{"formula": "BaPb", "sg": "Cmcm", "case": "(100) facet, 7.9 Å slab", "xc": "PBE", "density of states N(E) averaged over approximately E_F ± 0.2 eV [states/eV per atom]": 0.927}
{"formula": "wurtzite MgTe", "sg": "P63mc", "case": "(10-10) surface, 15.8 Å film", "xc": "PET-OMat-S (machine-learned potential)", "surface energy γ [J/m^2]": 0.28}
{"formula": "GaAlNAs", "sg": "P3m1", "case": "(11-20) surface, 7.0 Å film", "xc": "PBE", "EA [eV]": 3.92}
{"formula": "Pt2GeSi", "sg": "Pmn21", "xc": "PBE", "average volume per atom [Å^3/atom]": 16.1}
{"formula": "CrF3", "sg": "R-3c", "xc": "optB88-vdW", "largest atomic spin magnetic moment [μ_B]": 2.735, "expt.": "ordered moment = 3 μB (rhombohedral VF3 type, for Cr, neutron diffraction)"}
{"formula": "SrPbSi2O6", "sg": "P4/mmm", "xc": "MACE-MPA-0 (machine-learned potential)", "average volume per atom [Å^3/atom]": 10.3}
{"formula": "MoSi2-type Hf2Cu", "sg": "I4/mmm", "case": "(110) surface, 8.8 Å film", "xc": "LDA", "electron work function [eV]": 4.22}
{"formula": "SbPbBiO6", "sg": "P312", "xc": "PBE0@PBE", "remark": "doubtful", "calculated maximum gap around the Fermi energy [eV]": 2.575}
{"formula": "SrMn2As2", "sg": "P-3m1", "xc": "PBE", "remark": "not the ground state", "density of states N(E) averaged over approximately E_F ± 0.2 eV [states/eV per atom]": 0.737, "spin polarization near E_F [%]": -13.06, "largest atomic spin magnetic moment [μ_B]": 2.813, "expt.": "SrMn2As2 (trigonal CaAl2Si2-type, P-3m1): ordered moment = 3.6 μB (for Mn, neutron diffraction)"}
{"formula": "stannite Cu2HgSiTe4", "case": "substitutional aluminum on the silicon site (Al_Si), substituted fraction x = 1/4", "xc": "revTPSS", "remark": "doubtful: it includes the strain energy of another functional's geometry", "substitution energy E_sub [eV]": -0.83}
{"formula": "Ga5P4As", "sg": "I-4", "case": "substitutional antimony on the arsenic site (Sb_As), substituted fraction x = 1/4", "xc": "PBE+D3", "remark": "doubtful: it includes the strain energy of another functional's geometry", "substitution energy E_sub [eV]": 0.64}
{"formula": "zinc-blende SnC", "sg": "F-43m", "xc": "PBE", "formation energy [eV per atom]": 0.75}
{"formula": "Zr2Fe3Ga", "sg": "P63/mmc", "case": "Sn substituting for Ga, 1 in 6", "xc": "r²SCAN", "density of states N(E) averaged over approximately E_F ± 0.4 eV [states/eV per atom]": 0.601, "spin polarization near E_F [%]": -12.33, "net magnetic moment of the simulation cell (spin only) [μ_B]": 24.55, "largest atomic spin magnetic moment [μ_B]": 2.096}
{"formula": "Zr2PtZn", "sg": "P4mm", "case": "(110) facet, 9.5 Å slab", "xc": "PBE", "remark": "doubtful: it includes the strain energy of another functional's geometry", "surface energy γ [J/m^2]": 1.35}
{"formula": "PdPb4", "sg": "Ccce", "xc": "PBE", "average volume per atom [Å^3/atom]": 29.2}
{"formula": "GaP", "sg": "P3m1", "case": "substitutional oxygen on the phosphorus site (O_P), substituted fraction x = 1/18", "xc": "LDA", "remark": "doubtful", "net magnetic moment of the simulation cell (spin only) [μ_B]": 0.001, "largest atomic spin magnetic moment [μ_B]": 0.000}